First-principles data

HSE06 gives the (11-20) surface of Al2AsSb (P3m1) (10.4 Å film) a calculated band-gap energy of 1.68 eV.

SOGGA gives Sr2ScO3F (100) (P4/nmm) (10.1 Å film) a calculated band-gap energy of 2.66 eV. In experiments on bulk Sr2ScO3F (K2MgF4-type layered perovskite, I4/mmm), the band gap is 5.38 eV (powder, diffuse reflectance spectroscopy).

HSE06 gives ordered Mg0.4Cd0.6Te (11-20) (R3m) (4.6 Å film) a calculated band-gap energy of 3.06 eV. Experiment gives Mg0.4Cd0.6Te (alloy, F-43m) a band gap of 2.35 eV (film, 5 K).

r2SCAN gives intermetallic Ni3Cu2Al5 (100) (Cmmm) (4.1 Å film) a calculated band-gap energy of 0.00 eV.

HSE06+D3(BJ) predicts that a freestanding sheet of InSbSSe2 (P3m1) (2 layers) has a calculated band-gap energy of 0.74 eV.

r2SCAN gives Sc6MgZnO2 (Fm-3m) a calculated band-gap energy of 0.00 eV.

SG4 gives ordered Ba1.5Sr1.5Mg (010) (Immm) (8.9 Å film) a calculated band-gap energy of 0.00 eV.

HSEsol gives the (100) surface of Co3Ni8 (C2/m) (3.8 Å film) a calculated band-gap energy of 0.00 eV.

PBEsol predicts that the (100) face of RuB (ruthenium monoboride) (Immm) (7.2 Å film) has a calculated band-gap energy of 0.00 eV.

LDA predicts that In3GaAl2AsP5 (Cm) has a calculated band-gap energy of 1.03 eV.

LDA gives Ni3Ag3Au2In16 (I222) a calculated band-gap energy of 0.00 eV.

optPBE-vdW predicts that ordered W0.75Mo0.25C (11-20) (P-6m2) (7.2 Å film) has a calculated band-gap energy of 0.00 eV.

LDA gives intermetallic Ti4Au4Al3Tl (P-43m) a calculated band-gap energy of 0.61 eV.

HSE06 predicts that ordered AlGaSe0.25S0.25Te2.5 (P1) has a calculated band-gap energy of 0.89 eV.

HSE12s gives the (100) surface of Ta2NbW5 (I4/mmm) (9.0 Å film) a calculated band-gap energy of 0.00 eV.

N12-SX predicts that YAlCO (11-20) (P63mc) (6.9 Å film) has a calculated band-gap energy of 2.31 eV.